Calculated properties

We ran r²SCAN on KO3Sb (Cmcm, orthorhombic) and found that its volume is 13.6 Å³ per atom. Experimentally, KO3Sb (R-3) has a volume of 15.11 Å³/atom (diffraction).
We ran r²SCAN on B8LiV3 (P6/mmm, hexagonal) and found that its volume is 8.1 Å³ per atom.
When B2C2Mg3O12Si (R-3, rhombohedral) is calculated with r²SCAN, the volume is 8.7 Å³ per atom.
When MnCoSi3 (Pbcn) is calculated with r²SCAN, the volume is 11.9 Å³ per atom.
We ran r²SCAN+D4 on Sb4Te3 (R-3m) and found that its volume is 31.2 Å³ per atom.
When BaO3Zn2 (Immm, orthorhombic) is calculated with HSE06, the volume is 13.3 Å³ per atom.
When AsLiO4Sr (P31c, trigonal) is calculated with r²SCAN, the volume is 13.6 Å³ per atom.
When B12Cr2Nd3W (Cmmm, orthorhombic) is calculated with r²SCAN, the volume is 10.8 Å³ per atom.